crystal & space group & case & method & remark & result & measured \\
\hline
TiMoCu & No. 129 & -1.5% equibiaxial strain in (100) & PET-MAD-S 1.6 (machine-learned potential) & - & strain energy per atom 4.739 meV atom⁻¹; mean in-plane normal stress in the tension-positive convention -3.498 GPa & - \\
Cd2HgZnS4 & Pmm2 & - & Stillinger-Weber (force field) & - & elastic Debye temperature θD 276.2 K & - \\
NaInO₂ & No. 194 & - & vdW-DF-cx & - & mean atomic volume 13 Å³/atom & - \\
ZnSc2Hf & P4/mmm & - & DFT-PBEsol & - & frequency of the lowest Γ-point optical mode (negative values denote imaginary frequencies) 108.5 cm^-1; 300 K lattice-scattering resistivity in the basal plane 67.95 μΩ-cm; phonon resistivity ρph parallel to c at T = 300 K 124.8 μΩ-cm; λ 0.873; mean free path of electrons at 300 K 2.246 nm & - \\
CsSbS₂ & No. 166 & - & vdW-DF-C09 & - & directionally averaged hole effective mass (harmonic mean) 0.598 mₑ & - \\
BaBe₂P₂ & No. 139 & - & SCAN & - & computed direct band gap 0.592 eV & - \\
GaAlN₂ & No. 129 & -0.8% equibiaxial strain in (001) & revTPSS & - & strain energy per atom 1.881 meV atom⁻¹; mean in-plane normal stress in the tension-positive convention -3.571 GPa & - \\
MgZn₄S₄Se & No. 160 & +2% equibiaxial strain in (0001) & DFT-r2SCAN & - & low-frequency dielectric constant 9 & - \\
Ni₂PdSi₂ & No. 127 & - & DFT-HSE06 & - & computed band gap 0.0 eV & - \\
CsVS3 & C2221 & - & DFT-HSE06 & - & E_form -1.1 eV atom⁻¹ & - \\
KLaPbF6 & P3 & - & DFT-r2SCAN & - & frequency of the lowest Γ-point optical mode (negative values denote imaginary frequencies) 16.84 cm^-1 & - \\
Sc₂GeSe & No. 166 & - & r²SCAN-L & - & N(E) within ~0.2 eV of EF 0.169 states/eV per atom; mean Fermi velocity ⟨vF⟩ 5.209 10⁵ m/s & - \\
K₄Pd₂Te₃Se & No. 8 & - & DFT-PBEsol & doubtful & low-frequency dielectric constant 12 & - \\
RbAsS₂ & No. 9 & +1% equibiaxial strain in (010) & SevenNet-0 (machine-learned potential) & - & strain energy per atom 0.581 meV atom⁻¹; mean in-plane normal stress in the tension-positive convention 0.259 GPa & - \\
Mg₂CdZnSe₂S₂ & No. 8 & - & HISS & - & computed band gap 3.2 eV & - \\
Y₆Pd₂LiAg₃ & No. 107 & - & DFT-PBEsol & - & isotropic aggregate VP 4.109 km s⁻¹; S-wave velocity of the polycrystalline material 2.117 km s⁻¹; elastic Debye temperature θD 250.6 K & - \\
FrK₃Br₄ & No. 65 & - & DFT-r2SCAN & without LO-TO splitting & highest-frequency Γ mode without LO–TO splitting 132 cm^-1 & - \\
HfZrO₄ & No. 65 & +1% equibiaxial strain in (100) & r²SCAN-L & - & strain energy per atom 3.823 meV atom⁻¹; mean in-plane normal stress in the tension-positive convention 5.338 GPa & - \\
Hf2ZnN & Cmcm & - & DFT-PBEsol & without LO-TO splitting & highest-frequency Γ mode without LO–TO splitting 569 cm^-1 & - \\
CaMgAuAl & No. 36 & - & PET-OMat-S (machine-learned potential) & - & frequency of the lowest Γ-point optical mode (negative values denote imaginary frequencies) 64.11 cm^-1 & - \\
HfSeH₂ & No. 160 & lattice parameters set to HfSH₂ values & HSE12s & - & computed direct band gap 1.255 eV & - \\
NaCl-type InTe & - & -2.4% equibiaxial strain in (111) & MACE-MPA-0 (machine-learned potential) & - & mean atomic volume 30 Å³/atom & unstrained InTe (Fm-3m): volume 29.22 Å³/atom (diffraction) \\
CsAlSi & No. 194 & - & PET-OMAD-S (machine-learned potential) & - & G_VRH 19.65 GPa; Hill-averaged Young's modulus 48.27 GPa; stiffness matrix element C11 85.97 GPa; stiffness matrix element C12 25.98 GPa; stiffness matrix element C13 7.04 GPa; stiffness matrix element C33 39.95 GPa & - \\
MgCuZnCdSe₄ & No. 82 & under 2 GPa pressure & r²SCAN+D4 & - & mean atomic volume 23 Å³/atom & - \\
PtPdAgGa & P4mm & - & PBEsol+DMFT & - & max. long-lived d moment (PM state) 0.012 μ_B; largest instantaneous d-electron local moment 0.674 μ_B; m*/m_band 1.007 & - \\
CsTcF₆ & No. 225 & - & rSCAN & - & E_form -2.5 eV atom⁻¹ & - \\
HfPt₂S₅Se & No. 156 & - & rVV10 & - & computed band gap 0.4 eV & - \\
SrTiF6 & R-3 & - & RPA@r²SCAN & - & E_form -3.7 eV atom⁻¹ & - \\
Ti₃Ta₂NbCu₃Ru₃ & No. 35 & - & DFT-PBEsol & - & N(E) within ~0.4 eV of EF 0.698 states/eV per atom; G_VRH 70.93 GPa; Hill-averaged Young's modulus 190.9 GPa; Voigt-Reuss-Hill Poisson ratio ν_VRH 0.346; isotropic aggregate VP 5.381 km s⁻¹; S-wave velocity of the polycrystalline material 2.612 km s⁻¹ & - \\
Cs₂SrMgBi₂ & No. 115 & - & HSE12 & - & bulk modulus B 16 GPa & - \\
Mg3ZnTe4 & P-43m & - & AM05 & without LO-TO splitting & highest-frequency Γ mode without LO–TO splitting 269 cm^-1 & - \\
Cd₆STe₅ & No. 164 & - & MACE-MPA-0 (machine-learned potential) & - & bulk modulus B 45 GPa & - \\